Simulation summary

Crystal, Symmetry, System, Functional, Remark, Result, observed
ThTe2Br2, C2/m, -, HSE06+D3, -, volume per atom 33 Å³/atom, -
bismuth oxytelluride (Bi2O2Te), I4/mmm, -, r²SCAN+rVV10, -, crystallographic density Dx 9.58 g cm⁻³; energy relative to competing phases -32 meV per atom; cohesive energy 3.68 eV per atom, -
NbBe35O36, P1, -, DFT-r2SCAN, -, magnetic moment per atom 0.0 μB per atom, -
Ag16CdB15Se32, I-4, -, r²SCANh, -, crystallographic density Dx 6.04 g cm⁻³; energy relative to competing phases 65 meV per atom, -
HfScSi2, Amm2, -, DFT-r2SCAN, -, G 87 GPa; Young modulus 213 GPa, -
Ga16BeMg7Te16Se16, C2, -, HSEsol, -, magnetic moment per atom 0.0 μB per atom, -
Bi3AlO6, Cmc21, (110) surface, r²SCAN+rVV10, the crystal distorts in a learned potential, E_vac − E_CBM (semilocal DFT) 2.81 eV; semilocal ionisation potential IP = E_vac − EV 5.70 eV, -
Ti3Ni5, P4/mmm, -, DFT-r2SCAN, -, theoretical band gap 0.0 eV, -
MoNa3O4, Pmn21, -, r²SCAN+U+rVV10, -, heat of formation -1.9 eV per atom, -
Al7Ag16YB8O32, I-4, -, DFT-HSE06, -, theoretical SOC-corrected band gap 1.86 eV; crystallographic density Dx 6.05 g cm⁻³; energy relative to competing phases 100 meV per atom, -
HfBa2O4, Pbam, -, r²SCAN+rVV10, -, bulk modulus K 111 GPa, -
In2SnI8, C2/m, -, r²SCAN+rVV10, -, crystallographic density Dx 4.74 g cm⁻³; energy relative to competing phases 28 meV per atom; cohesive energy 2.41 eV per atom, -
zirconium mononitride (ZrN), P63/mmc, -, DFT-PBEsol, -, crystallographic density Dx 7.41 g cm⁻³; electronic density of states at the Fermi level N(EF) 0.13 per eV per atom, ZrN (Fm-3m): density = 7.32 g/cm³ (theoretical density)
hafnium titanate (HfTiO4), P21212, -, DFT-r2SCAN, -, bulk modulus K 219 GPa, "HfTiO4 (columbite-type (alpha-PbO2), disordered cations, Pbcn): bulk modulus = 147 GPa (ceramic, 300 K, high-pressure x-ray diffraction)"
Mo3Ta, Fm-3m, -, DFT-r2SCAN, -, G 110 GPa; Young modulus 288 GPa, -
Ga8Rh4Zr3, Fm-3m, -, DFT-r2SCAN, -, crystallographic density Dx 8.68 g cm⁻³; energy relative to competing phases 39 meV per atom; cohesive energy 4.83 eV per atom; electronic density of states at the Fermi level N(EF) 0.30 per eV per atom, -
Be4MoTa, P-3m1, -, DFT-r2SCAN, -, crystallographic density Dx 7.93 g cm⁻³; energy relative to competing phases 18 meV per atom; cohesive energy 5.08 eV per atom; electronic density of states at the Fermi level N(EF) 0.32 per eV per atom, -
CoPuSi2, P21/m, -, DFT-r2SCAN, -, heat of formation -0.6 eV per atom, -
Te2Se, P3m1, -, r²SCAN+D4, -, crystallographic density Dx 6.07 g cm⁻³; energy relative to competing phases 57 meV per atom, -
CdHg2MgSe4, I-42m, -, r²SCAN+rVV10, -, crystallographic density Dx 6.32 g cm⁻³; energy relative to competing phases 27 meV per atom; cohesive energy 2.57 eV per atom, -
MgZn4O5, P3m1, (11-20) surface, "PET-MAD, on structures that it relaxed and DFT didn't", "on (11−20), N next to Zn, H to O", "energy barrier for NH3(ads) dissociation from a machine learning force field (MLFF), with structures optimised by the same model 0.79 eV; transition-state energy for NH3 dissociation (MLIP energies and geometries) -0.70 eV; NH3 dissociation final-state energy EFS (adjacent fragments, ML potential energies and geometries) -0.70 eV", -
Pd6LaTe2, I4mm, -, DFT-r2SCAN, -, heat of formation -0.5 eV per atom, -
Pd2Ag2Al, I4/mmm, -, DFT-PBEsol, -, crystallographic density Dx 10.00 g cm⁻³; energy relative to competing phases 15 meV per atom; electronic density of states at the Fermi level N(EF) 0.25 per eV per atom, -
CsCl-type caesium fluoride, -, (100)-oriented surface, DFT-r2SCAN, perhaps lowered by a distortion, surface energy per unit area 0.2 J m-2, -
Bi8La4Li3, P-4m2, (103)-oriented surface, r²SCAN+rVV10, -, surface energy per unit area 0.8 J m-2, -
TiMn9Li5O20, P-1, -, r²SCAN+U, -, theoretical band gap 0.8 eV, -
Bi3Ge6MoO18, P3, -, DFT-r2SCAN, the magnetic order is undecided, highest magnetic moment on any atom 1.56 Bohr magnetons; volume magnetization μ0M 0.09 T; energy advantage of parallel spin alignment over the best alternative arrangement 0.0 meV per magnetic atom, -
Mg2InSbN4, Pmn21, -, DFT-HSE06, -, "theoretical smallest direct band-gap energy Eg,dir 2.24 eV", -
Zn6MnLi, P4/mmm, -, DFT-r2SCAN, -, theoretical band gap 0.0 eV, -
Sr4V3O10, I4/mmm, -, DFT-r2SCAN, -, elongation ratio of the Wulff shape 1; particle flatness (Wulff model) 1.47; area fraction of the dominant facet family in the Wulff shape 42 %; weighted surface energy γ̄ (Wulff shape) 0.99 J m-2; E_f of a 5 nm nanoparticle -2.941 eV per atom; particle sphericity from the Wulff construction 0.86, -
C40 TaSi2, P6222, (20-21) surface, DFT-r2SCAN, -, E_vac − EF 4.4 eV, TaSi2 (P6222): work function = 4.71 eV (298 K)
InTbGe2O7, C2, -, DFT-r2SCAN, -, heat of formation -2.3 eV per atom, -